Simulation summary

With r²SCAN+rVV10, we obtain for Na3TlI4 (I4/mmm) a formation energy of -1.25 eV per atom.

With r²SCAN, we obtain for PbAl2S4 (Cccm) a computed smallest direct gap of 3.04 eV.

With r²SCAN, we obtain for Pr2Co2Si2I (C2/c) a calculated density of 6.10 g/cc, an energy above the lowest-energy combination of other phases of 11 meV atom⁻¹ and a total DOS at the Fermi energy of 0.20 per eV per atom.

With PBE-D3, we obtain for Be ZIF with Cl at position 2 and H at 4 and 5 a bulk modulus K of 14.4 GPa, an ε(0) of 2.21 and a calculated density of 1.10 g/cc.

With r²SCAN+rVV10, we obtain for PbLaCuS3 (Pnma) an average electron effective mass of 0.42 m0.

Calculations on YBiSnTe4 (P21/m) with r²SCAN+rVV10 yield an E_exfol of 26.1 meV Å⁻² and a non-dispersion part of the exfoliation energy of 11.7 meV Å⁻².

Calculations on PtSiS (P213) with r²SCAN yield a calculated density of 8.65 g/cc, an energy above the lowest-energy combination of other phases of 36 meV atom⁻¹ and an atomisation energy per atom of 5.23 eV per atom.

Calculations on BaCuGe (P63/mmc) with r²SCAN+rVV10 yield a mean atomic volume of 25.6 Å³ per atom.

With r²SCAN, we obtain for In2Hf4N3 (P-3m1) a mean atomic volume of 15.3 Å³ per atom.

Calculations on the (10-13) surface of 2H-CdI2 (P-3m1) with rev-vdW-DF2 yield a γ_surf of 0.19 J/m^2.

With r²SCAN, we obtain for SrCeN2 (R-3m) a mean atomic volume of 17.1 Å³ per atom. In experiments on it, the volume is 17.00 Å³/atom (diffraction).

With GGA-PBEsol, we obtain for LaRh (P63/mmc) a calculated density of 8.41 g/cc and a total DOS at the Fermi energy of 0.32 per eV per atom.